With DFT (r2SCAN), we obtain for C2 N2 Nb3 Ta1 in #187 a cell parameter a of 3.032 Å, a lattice constant c of 10.95 Å, a D_calc of 9.746 g/cm3, a mean nearest-neighbour distance of 2.197 Å and a minimum distance between any two atoms of 2.183 Å. With DFT (r2SCAN), we obtain for a Fe(Pt) center in fluorite-type platinum dialuminide (1 in every 16 substituted) a cell parameter a of 5.898 Å, an avg. dopant–NN distance (8 neighbors) of 2.506 Å and a lattice volume change on a per-atom basis of -0.343 %. Calculations on a Ge(In) center in InTe (indium monotelluride) in #225 (1 in every 16 substituted) with DFT (r2SCAN) yield a cell parameter a of 6.214 Å, an avg. dopant–NN distance (6 neighbors) of 3.047 Å and a lattice volume change on a per-atom basis of -0.649 %. Calculations on Ni1 Pt2 Si3 Ti3 in #44 with DFT (r2SCAN) yield a cell parameter a of 4.070 Å, a lattice constant b of 12.21 Å, a lattice constant c of 5.789 Å, a D_calc of 7.814 g/cm3, a mean nearest-neighbour distance of 2.448 Å and a minimum distance between any two atoms of 2.407 Å. With DFT (r2SCAN), we obtain for a Si(Al) center (next to 8 Al and 4 Zr) in Al5 Ti2 Zr1 in #139 (1 in every 25 substituted) a cell parameter a of 3.990 Å, a lattice constant c of 16.63 Å, an avg. dopant–NN distance (12 neighbors) of 2.891 Å and a lattice volume change on a per-atom basis of -0.420 %. With DFT (r2SCAN), we obtain for Ga2 N1 Ti6 in #123 a cell parameter a of 4.080 Å, a lattice constant c of 8.023 Å, a D_calc of 5.479 g/cm3, a mean nearest-neighbour distance of 2.400 Å and a mean nearest-neighbour distance of Ti of 2.312 Å. With DFT (r2SCAN), we obtain for Ga3 Nb1 Ti4 in #139 a cell parameter a of 4.405 Å and a lattice constant c of 13.15 Å. Calculations on Ni7 Sn1 in #187 with DFT (r2SCAN) yield a cell parameter a of 5.092 Å and a lattice constant c of 4.144 Å. Calculations on Ag1 Ge1 Sc1 in #189 with DFT (r2SCAN) yield a cell parameter a of 6.888 Å, a lattice constant c of 4.030 Å, a D_calc of 6.782 g/cm3, a mean nearest-neighbour distance of 2.704 Å and a minimum distance between any two atoms of 2.613 Å. In the lab, it shows a = 6.865 Å (Guinier powder X-ray diffraction). Calculations on a Sb(Al) center (15-fold site) in Al2 Fe3 Si3 in #2 (1 in every 8 substituted) with DFT (r2SCAN) (remark: doubtful) yield a cell parameter a of 4.603 Å, a lattice constant b of 6.335 Å, a lattice constant c of 7.464 Å, an avg. dopant–NN distance (15 neighbors) of 2.845 Å and a lattice volume change on a per-atom basis of 2.846 %. Calculations on an As(Mn) center in L21 MnCo2Ge (25% As doping) with DFT (r2SCAN) yield a cell parameter a of 5.727 Å, an avg. dopant–NN distance (8 neighbors) of 2.435 Å and a lattice volume change on a per-atom basis of 2.201 %. Calculations on Ag1 Sc5 Se8 in #119 with DFT-PBEsol yield a cell parameter a of 7.871 Å and a lattice constant c of 11.12 Å. With DFT (r2SCAN), we obtain for N1 Ta1 V2 in #12 a cell parameter a of 7.965 Å, a lattice constant b of 4.403 Å, a lattice constant c of 2.841 Å, a D_calc of 9.957 g/cm3, a mean nearest-neighbour distance of 2.015 Å and a β (conventional cell) of 96.32 °. Calculations on Mg5 Sr1 in #191 with DFT (r2SCAN) yield a cell parameter a of 6.205 Å and a lattice constant c of 5.018 Å. With DFT (r2SCAN), we obtain for Ag3 Li1 O6 Ru2 in #12 a cell parameter a of 5.170 Å, a lattice constant b of 8.966 Å and a lattice constant c of 6.567 Å. Measurements on it find a = 5.225, b = 9.046, c = 6.51 Å (300 K, X-ray powder diffraction, on the paper's own axes). With rev-vdW-DF2, we obtain for S1 Se1 Te2 W2 in #156 a cell parameter a of 3.377 Å and a lattice constant c of 13.45 Å.